ZrTi2N (C2/m); DFT (r2SCAN); V/N: 15.1 Å³ per atom
SrPd2Ga2 (P4/nmm); DFT (r2SCAN); V/N: 19.9 Å³ per atom
YMgCu10 (R3m); DFT (r2SCAN); V/N: 13.6 Å³ per atom
Y15NiGe16O56 (Cm); DFT (r2SCAN); V/N: 11.0 Å³ per atom
Lu8Bi7TaO32 (C2); r2SCANh; V/N: 12.4 Å³ per atom
CaTi2Ir2 (I4/mmm); r2SCAN+rVV10; V/N: 19.2 Å³ per atom
spinel CdAl2Se4; DFT (r2SCAN); V/N: 22.9 Å³ per atom [expt.: CdAl2Se4 (I-4): volume = 25.20 Å³/atom (diffraction)]
Sr3PbO4 (Pmn21); DFT (r2SCAN); V/N: 17.5 Å³ per atom
W (Pm-3n); DFT (r2SCAN); V/N: 16.1 Å³ per atom [expt.: volume = 16.42 Å³/atom (diffraction)]
Zr8Si7O28(AsO4) (I-4); PBE0; V/N: 9.9 Å³ per atom
KHo(CO3)2 (C2/c); DFT (r2SCAN); V/N: 12.8 Å³ per atom
rock-salt NdSe; r2SCAN+rVV10; V/N: 26.3 Å³ per atom [expt.: volume = 25.40 Å³/atom (diffraction)]
Sr2LaTa3O11 (Immm); hybrid DFT (HSE06); V/N: 14.3 Å³ per atom [expt.: volume = 13.71 Å³/atom (diffraction)]
BN (P63/mmc); HSE06+D3; V/N: 9.5 Å³ per atom [expt.: volume = 9.04 Å³/atom (diffraction)]
ordered Na0.75Li0.25 (Immm); DFT (r2SCAN); V/N: 33.5 Å³ per atom
Mg2Pt5Si3 (Cmc21); r2SCAN+rVV10; V/N: 15.1 Å³ per atom
In8(AsBrF5)(AsF6)7 (P1); DFT (r2SCAN); V/N: 15.7 Å³ per atom
rhodonite (CaMn4Si5O15); r2SCAN+U; V/N: 11.8 Å³ per atom [expt.: volume = 11.68 Å³/atom (diffraction)]
CaF2-type FeSi2; DFT (r2SCAN); V/N: 12.9 Å³ per atom [expt.: FeSi2 (P4/mmm): volume = 12.88 Å³/atom (diffraction)]
Ag2HgGeTeS3 (Cm); hybrid DFT (HSE06); V/N: 25.3 Å³ per atom
ordered AlTe0.5S2.5 (P1); r2SCAN+rVV10; V/N: 25.4 Å³ per atom
In5Bi (R32); DFT (r2SCAN); V/N: 27.8 Å³ per atom
Ta5Ge2As (I4/mcm); DFT (r2SCAN); V/N: 16.4 Å³ per atom
As2O5 (P41212); hybrid DFT (HSE06); V/N: 12.2 Å³ per atom [expt.: As2O5 (P212121): volume = 12.07 Å³/atom (diffraction)]